First-principles data

* L10 NiFe (space group P4/mmm): MS-PBEl N(E) within ~0.4 eV of EF 0.641 states/eV per atom, spin polarization P close to the Fermi level -51.19 %, highest spin moment of any atom 2.798 Bohr magnetons [lab value: Fe0.5Ni0.5 (alloy, Fm-3m): ordered moment 2.6 μB (for Fe, neutron diffraction and magnetometry)]
* Pb₂Sn₄S₃Se₃ (space group P2/m), In at the Sn position (site 1 of 2), 1 in 8: DFT (r2SCAN) (remark: doubtful: the cells may differ in a second way, such as a distortion that only some of them made, so their differences needn't come from the stated change) ΔE_sub -0.09 eV
* ordered ZrSe₀.₅Te₁.₅ (space group P3̄m1): HSE06+D3(BJ) N(E) within ~0.4 eV of EF 0.137 states/eV per atom
* Zr3WN6 (space group Cmc21), neutral N vacancy (site 3 of 4), 40-atom cell, from the pure elements: MACE-MPA-0 (machine-learned potential) E_form 1.47 eV
* Ta₈Nb₂MoW (space group I4/mmm): PET-MAD-S 1.6 (machine-learned potential) formation enthalpy -0.06 eV per atom
* CsH₂PO₄ (space group Fdd2): hybrid DFT (HSE06) mean atomic volume 15.1 A^3/atom [lab value: CsH2PO4 (P21/m): volume 14.67 Å³/atom (diffraction)]
* KLiCu₂Cl₄ (space group I222), (0 0 1) slab, 12.0 Å film: HISS calculated energy band gap 4.60 eV
* AgAlSTe (space group I2₁2₁2₁): DFT (PBEsol) average electron effective mass 0.17 m_e
* Cd₅ZnS₃Te₃ (space group Cm), Hg at the Cd position (site 2 of 5), 1 in 15: hybrid DFT (HSE06) ΔE_sub 0.97 eV
* BaBePH (space group P3m1), (112̄0) slab, 9.9 Å film: HISS conduction band minimum below the vacuum level 1.88 eV
* MgScS2 (space group R-3m), (10-10) surface, 10.4 Å film: DFT (r2SCAN) average nearest-neighbor distance ⟨dNN⟩ 2.510 Å, film thickness t from the outermost nuclear positions 9.802 Å, shortest interatomic distance 2.384 Å
* Cs₂TaSI₅ (space group I4mm), Br at the S position, 1 in 4: hybrid DFT (HSE06) (remark: doubtful: it includes the strain energy of another functional's geometry) ΔE_sub -0.21 eV
* L12 Pt₃Ag, (3 1 1) slab, 4.8 Å film: DFT (PBEsol) surface formation energy 1.95 J m⁻²
* Ag₃Te (space group P6₃/mmc), (0001) slab, 4.7 Å film: HISS conduction band minimum below the vacuum level 3.78 eV
* Hf₃SSe₂Te₃ (space group R3): BEEF-vdW formation enthalpy -1.11 eV per atom
* Ge₆SnTe₈ (space group R3̄), sheet, 1 layer: r²SCAN+rVV10 conduction band minimum below the vacuum level 4.96 eV
* tetragonal spinel GeCu₂O₄, Mn at the Cu position, 1 in 8: DFT (PBEsol) (remark: not the ground state; doubtful: it relaxed to a cell whose proportions differ from the given one's by over 8%) N(E) within ~0.4 eV of EF 0.249 states/eV per atom, spin polarization P close to the Fermi level -48.30 %, total spin moment ms of the cell 9.945 Bohr magnetons, highest spin moment of any atom 3.275 Bohr magnetons
* Y₆In₂CO (space group Fm3̄m), neutral In-on-Y antisite, 30-atom cell, from the pure elements: SevenNet-0 (machine-learned potential) E_form 1.14 eV
* TiNi₂Si₆ (space group P3̄m1), (101̄0) slab, 12.8 Å film: HSEsol workfunction 4.96 eV
* Au₂Cu₄MgZn (space group C222): PET-MAD-S 1.6 (machine-learned potential) shear modulus (VRH average) 40.70 GPa, modulus of elasticity (Hill average) 109.4 GPa, maximum phonon frequency at Γ (simulation cell) 295.6 cm-1, energy of mixing ΔE_mix (reference states: AuCu₂Zn and AuCu₂Mg, both in space group I4̄m2) 3.088 meV/atom, Poisson's ratio (Voigt–Reuss–Hill average) 0.344, longitudinal sound speed in the polycrystalline material 3.950 km/s
* CsGaBr4 (space group Pnma), (100) surface, 12.2 Å film: PET-MAD-S 1.6 (machine-learned potential) surface formation energy 0.10 J m⁻²
* Ba₃LaTe₄ (space group Cmmm), K at the Ba position (site 1 of 2), 1 in 12: DFT (r2SCAN) N(E) within ~0.4 eV of EF 0.388 states/eV per atom
* Fr2PdH6 (space group Fm-3m): hybrid DFT (HSE06) unit-cell edge length a 9.191 Å
* MnIrCl₆ (space group C2), sheet, 1 layer: DFT-LDA net magnetic moment μ 0.50 μB per atom